Computed values

| Formula | Symmetry | System | Theory | Result | expt. |
|---|---|---|---|---|---|
| Cu2Hg3Ga2S2Cl6 | P-1 | - | HSEsol, of the electrons alone, at long wavelengths | optical birefringence 0.681; refractive index n 2.079 | - |
| mitrofanovite Pt3Te4 | - | - | G₀W₀@r2SCAN | G0W0 electron lifetime at 2 eV 7.2 fs; inelastic mean free path of electrons at 2 eV from one-shot GW 4.2 nm; inelastic mean free path of electrons at 5 eV from one-shot GW 1.3 nm; τh at 2 eV (G₀W₀) 11.7 fs; inelastic mean free path (IMFP) of 2 eV holes from G₀W₀ 3.8 nm | - |
| ZnIn3AsSe4 | R3m | - | r2SCAN+rVV10 | ε(0) 9.8 | - |
| KNiF5 | Pna21 | no spin | DFT-r2SCAN | enthalpy of formation -2.18 eV per atom | - |
| La3Mg2N4 | R-3m | - | r2SCAN+rVV10 | shear modulus 72 GPa; Young's modulus 181 GPa | - |
| LiFe2Rh2IrO8 | P4_32_12 | - | r2SCAN+U | enthalpy of formation -1.32 eV per atom | - |
| Cs2NaPd3IrTe6 | R-3m | temperature: 300, bands: hse06, carriers: holes, doping: 19 | strained cells' stresses (r2SCAN+rVV10) | longitudinal modulus used as AMSET input 57 GPa | - |
| TaNb2VIr4Ge4 | I-42m | - | DFT-r2SCAN | calculated density 11.70 g/cm3; formation energy with respect to competing phases 8 meV atom⁻¹; atomisation energy per atom 6.46 eV per atom | - |
| spinel Li2NiGe3O8 | - | - | r2SCAN+U | atomic volume 9.8 Å³/atom | volume 9.84 Å³/atom (diffraction) |
| boron antimonide (BSb) | P6_3mc | - | DFT-r2SCAN | calculated density 6.10 g/cm3; formation energy with respect to competing phases 311 meV atom⁻¹; atomisation energy per atom 4.04 eV per atom | - |
| CaCo6O12 | C2/c | - | r2SCAN+U | net spin moment 0.00 Bohr magnetons per atom | - |
| SnAs2 | Pbam | temperature: 300, mass of: Sn, mass: 75.0 | Boltzmann equation in r2SCAN+rVV10, with Sn's mass set to 75 | share of κ_lat due to interband phonon tunnelling at 300 K (r2SCAN, Boltzmann equation, mass substitution on one element) 0.91 %; four-phonon contribution to the total scattering rate of heat-carrying phonons at 300 K with one element's mass modified (BTE, r2SCAN) 9.5 %; phonon MFP at 50% κL accumulation at 300 K from the r2SCAN BTE with the atomic mass of one element modified 47.6 nm; a-axis lattice thermal conductivity κ_lat at 300 K with mass substitution on one element (r2SCAN, phonon BTE) 2.41 W m⁻¹ K⁻¹; κl,b (300 K, BTE, r2SCAN, mass substitution on one element) 1.06 W m⁻¹ K⁻¹; lattice thermal conductivity along the c axis at 300 K (BTE, r2SCAN, one element's mass modified) 17.94 W m⁻¹ K⁻¹ | - |